Calculated properties

NbWSe4 in Pmma
functional: GFN1-xTB (tight binding)
volume: 18 Å³ per atom

Ra2GeO4 in I4/mmm
functional: PET-MAD-S 1.6 (machine-learned potential)
bulk modulus: 81 GPa

MoRh$_2$Cu intermetallic in I4/mmm, neutral copper-on-rhodium antisite (Cu$_\text{Rh}$), pure-element reservoirs, 32-atom supercell
functional: r²SCAN
formation energy: 0.8 eV

K2NaRhH6 in P-3m1, neutral K vacancy, 30-atom cell
functional: MS-PBEl
net spin moment of the cell: 1 μB
largest spin moment on one atom: 0.203 μB

SrGd2O4 in Fd-3m
functional: HISS
calculated widest gap near the Fermi level: 5.606 eV
calculated gap between filled and empty levels: 5.606 eV
largest spin moment on one atom: 6.931 μB
expt.: SrGd2O4 (Pnma): ordered moment = 6.8 μB (for Gd, 1.6 K, powder neutron diffraction)

BaW4O12 in Im-3m, P substituting for O, 1 in 24
functional: PBEsol
substitution energy: 6.5 eV

Ba4IrRh3Sb4F4 in I-42m
functional: r²SCAN
formation energy: -2.1 eV per atom

TiRhCu$_4$ intermetallic in F-43m, niobium incorporated on the titanium sublattice (Nb$_\text{Ti}$), 1 out of 4
functional: N12
substitution energy: 0.2 eV

IrRh$_6$Co$_7$ intermetallic in P3m1
functional: PET-OMat-S (machine-learned potential)
shear modulus (Hill average): 107.1 GPa
Young's modulus (Hill average): 271.2 GPa
elastic constant C11: 361.8 GPa
elastic constant C12: 119.0 GPa
elastic constant C13: 104.3 GPa
elastic constant C33: 360.8 GPa

AsB$_2$P in P-4m2, neutral vacancy on the arsenic sublattice (V$_\text{As}$), 32 atoms per supercell
functional: PBEsol+D3
remark: doubtful: the moment doesn't fit the electron count, so bands are partly filled on this k-mesh
net spin moment of the cell: 0.877 μB
largest spin moment on one atom: 0.159 μB

AsCu$_3$S$_2$Se$_2$ in Fmm2, phosphorus incorporated on the arsenic sublattice (P$_\text{As}$), 1 out of 4
functional: HSE06
remark: doubtful: it includes the strain energy of another functional's geometry
substitution energy: -0.5 eV

Mg2Cd3ZnTe6 in Cm, neutral Zn-on-Mg antisite (site 2 of 2), 36-atom cell
functional: r²SCAN
calculated widest gap near the Fermi level: 1.626 eV
calculated gap between filled and empty levels: 1.626 eV

HfCo$_6$Zn$_5$ intermetallic, (010) surface slab, film thickness ~12 Å, {110}-oriented with respect to the parent cubic axes, In in place of the outermost Zn
functional: PBEsol
calculated band gap: 0.0 eV

Ir2Si in Pnma, Sn substituting for Si, 1 in 8
functional: PET-OMAD-S (machine-learned potential)
substitution energy: 2.2 eV

Zr$_4$Co$_7$Ge$_6$ (zirconium cobalt germanide) in Im-3m, lead incorporated on the germanium sublattice (Pb$_\text{Ge}$), 1 out of 12
functional: PET-OMat-S (machine-learned potential)
substitution energy: 2.2 eV

Au$_4$GaSnSb$_2$ (gold gallium tin antimonide) in I4/mmm, (100) slab, 14.0 Å slab
functional: LDA
remark: doubtful: it includes the strain energy of another functional's geometry
surface energy: 0.7 J/m²